Calculated properties

We ran PBEsol on AuSi2 (Pbca) (shear strain of +1.5% between the [100] and [001] directions) and found that its calculated band gap is 0.00 eV.

When AlMn2B2 MAB phase (uniaxial strain ∥ [001]: +2%) is calculated with PBEsol, the longest distance from Mn to its first shell of neighbours is 2.165 Å and the mean transverse strain is -0.358 %.

When MnPt6Zn (P4/mmm) is calculated with SevenNet-0 (machine-learned potential), the formation energy is -0.32 eV/atom.

We ran LDA on CO2 (R-3m) and found that its onset of strong absorption (10 per μm) is 7.921 eV, its reflectance at 589 nm is 4.595 %, its refractive index at 589 nm is 1.546, its extinction coefficient at 589 nm is 0.000, its refractive index at 193 nm is 1.846 and its extinction coefficient at 193 nm is 0.000. In experiments on CO2 (solid, Pa-3), the refractive index is 1.41 (at 589 nm).

When Zr5Se6Te4 (P-3m1) is calculated with r²SCAN, the density of states within about 0.4 eV of the Fermi level is 0.230 states/eV per atom.

When Ti5Pt (Cmmm) (+2% uniaxial strain along [010]) is calculated with PBEsol, the volume is 16.0 Å³/atom.

When PAt3 (R-3) is calculated with vdW-DF2 (remark: doubtful: it relaxed to a cell whose proportions differ from the given one's by over 8%), the lowest optical phonon at the zone centre (negative if imaginary) is 18.20 cm⁻¹.

We ran SevenNet-0 (machine-learned potential) on TiLaO3 (P3m1) and found that its formation energy is -2.93 eV/atom.

When Ag2AlGaS4 (I-42m) is calculated with r²SCAN, the mean electron effective mass is 0.22 m_e.

We ran EAM (force field) on CoAu5 (Cmmm) (remark: not the ground state; without LO-TO splitting) and found that its highest zone-center phonon frequency is 153 cm-1.

When C22H17N (C2) (at 1 GPa) is calculated with PET-OMAD-S+D3(BJ) (machine-learned potential), the volume is 8.4 Å³/atom. Experiment gives C22H17N (C2) at ambient pressure a volume of 9.67 Å³/atom (133 K, diffraction).

We ran r²SCAN on Co21Mn2B6 (Fm-3m) and found that its lattice constant a is 10.41 Å, its density is 8.308 g/cm³, its mean distance to the nearest neighbour is 2.110 Å, its shortest distance from Mn to its first shell of neighbours is 2.400 Å and its longest distance from Mn to its first shell of neighbours is 2.400 Å.

We ran GW (G0W0 from LDA) on SnCl2 (Pnma) (with the lattice vectors of SnBr2) and found that its calculated smallest direct gap is 4.383 eV. As measured, unstrained SnCl2 (Pnma) has a band gap of 3.9 eV (300 K, diffuse reflectance).

When trigonal Se (P3_121) is calculated with r2SCAN+D3(BJ) (remark: doubtful: it relaxed to a cell whose proportions differ from the given one's by over 8%), the hole mass (harmonic mean over directions) is 0.392 m_e and the median energy of the optical transitions is 3.395 eV. Experimentally, Se (P3121) has a hole mass of 1.4 m_e (trigonal, density-of-states).

We ran MACE-MPA-0 (machine-learned potential) on Au2HgSiS3Se (Cm) (remark: doubtful: it relaxed to a cell whose proportions differ from the given one's by over 8%) and found that its bulk modulus is 21 GPa.

When GaAl3Cd2S8 (C2) is calculated with HSE06, the calculated band gap is 3.84 eV.